{"formula": "polar orthorhombic hafnium dioxide", "sg": "Pca2₁, No. 29", "case": "(001) in-plane biaxial strain of +1%", "xc": "PBE", "maximum first-shell Hf–neighbour separation r_max [Å]": 2.311, "strain perpendicular to the (001) plane [%]": -0.542}
{"formula": "manganese(II) selenide", "sg": "R3̄m, No. 166", "xc": "r2SCAN", "highest spin magnetic moment among all atomic sites [μ_B]": 4.347}
{"formula": "diarsenic trisulfide", "case": "2D slab", "xc": "PBE", "harmonic average of the effective mass of holes over crystal directions [m_0]": 0.644}
{"formula": "CuPt-ordered GaInP₂", "case": "(0001) in-plane biaxial strain of +2%", "xc": "GW (G₀W₀@PBEsol)", "calculated bandgap energy [eV]": 0.9, "experiment": "unstrained Ga0.5In0.5P (CuPt-ordered, R3m): band gap 1.85 eV (298 K, ordered alloy, smallest gap observed)"}
{"formula": "MoSe2", "case": "sheet", "xc": "PBE0@PBE", "E_vac − E_VBM [eV]": 5.9}
{"formula": "CrHfN₃Ti", "sg": "I4mm, No. 107", "xc": "PBEsol", "electronic DOS in a window of about ±0.2 eV centered on the Fermi energy [states/eV per atom]": 0.362, "spin polarization near EF [%]": -7.26, "highest spin magnetic moment among all atomic sites [μ_B]": 2.155}
{"formula": "AlGa₃N₄", "sg": "Cm, No. 8", "case": "Cm-type order, 42% pairs of dissimilar atoms", "xc": "PBE", "energy per atom referenced to the Cm-ordered phase with 33% unlike pairs [meV/atom]": -1.640}
{"formula": "MgO₁₀ZnZr₄", "sg": "Amm2, No. 38", "xc": "PBE", "formation energy from the elements [eV atom⁻¹]": -3.0}
{"formula": "AuMn", "sg": "Pm3̄m, No. 221", "xc": "SevenNet-l3i5 (machine-learned potential)", "remark": "not the ground state; without LO-TO splitting", "maximum zone-center phonon frequency (no LO-TO splitting) [cm^-1]": 151}
{"formula": "Pb₂Y", "sg": "Cmce, No. 64", "xc": "SevenNet-0 (machine-learned potential)", "formation energy from the elements [eV atom⁻¹]": -0.4, "experiment": "Pb2Y (phase not stated): formation enthalpy -111.7 kJ/mol (direct isoperibol calorimetry)"}
{"formula": "MgAl2H8", "case": "sheet, +0.5% biaxial strain in its plane", "xc": "PBEsol", "E_vac − E_VBM [eV]": 7.7}
{"formula": "MoReS₄", "sg": "R3m, No. 160", "case": "at 1.5 gigapascals", "xc": "optB88-vdW", "average volume per atom [Å^3/atom]": 18}
{"formula": "CGeSiSn", "sg": "Pmn2₁, No. 31", "case": "uniaxial [001] strain of +2%", "xc": "MACE-MPA-0 (machine-learned potential)", "average volume per atom [Å^3/atom]": 19}
{"formula": "O₃ScY", "sg": "R3̄, No. 148", "xc": "HSE06", "calculated direct band gap [eV]": 6.442}
{"formula": "Be₃SSe₅Zn₃", "sg": "P3m1, No. 156", "xc": "PBE", "remark": "doubtful: it includes the strain energy of another functional's geometry", "formation energy from the elements [eV atom⁻¹]": -0.7}
{"formula": "GeLi₈O₆", "sg": "P6₃cm, No. 185", "case": "uniaxial [11̄00] strain of +0.5%", "xc": "HSE06@PBE", "calculated bandgap energy [eV]": 5.4}
{"formula": "Mg₄MnS₅", "sg": "P3m1, No. 156", "xc": "PBEsol", "calculated bandgap energy [eV]": 0.6}
{"formula": "Fe7Si4", "sg": "P-6m2", "case": "on the lattice of Fe7Ge4", "xc": "PBE", "electronic DOS in a window of about ±0.4 eV centered on the Fermi energy [states/eV per atom]": 0.866, "spin polarization near EF [%]": -31.31, "highest spin magnetic moment among all atomic sites [μ_B]": 2.392}
{"formula": "Se₄Tl₃V", "sg": "I4̄3m, No. 217", "case": "(001) in-plane biaxial strain of -3%", "xc": "PBEsol", "total energy per atom referenced to zero strain [meV/atom]": 10.52, "avg. in-plane stress (+ = tension) [GPa]": -1.962}
{"formula": "MoSeTe", "sg": "P-6m2", "case": "-4.5% biaxial strain in the (0001) plane, other dimensions held", "xc": "GW (G₀W₀@PBE)", "calculated direct band gap [eV]": 1.060}
{"formula": "MgNb2O6", "sg": "P21/c", "xc": "SevenNet-0+D3(BJ) (machine-learned potential)", "average volume per atom [Å^3/atom]": 12, "experiment": "MgNb2O6 (Pbcn): volume 11.31 Å³/atom (diffraction)"}
{"formula": "C₄MoNbTi₂", "sg": "P2/m, No. 10", "xc": "PET-MAD-S 1.6 (machine-learned potential)", "compression modulus [GPa]": 250}
{"formula": "AgCu11Al4", "sg": "P-4m2", "case": "+1.5% biaxial strain in the (001) plane", "xc": "PBE", "average volume per atom [Å^3/atom]": 13}
{"formula": "ReS₈Ti₂W", "sg": "P6̄m2, No. 187", "case": "+1.6% equibiaxial strain in (0001), other strain components zero", "xc": "PBE+D3(BJ)", "avg. in-plane stress (+ = tension) [GPa]": 3.389}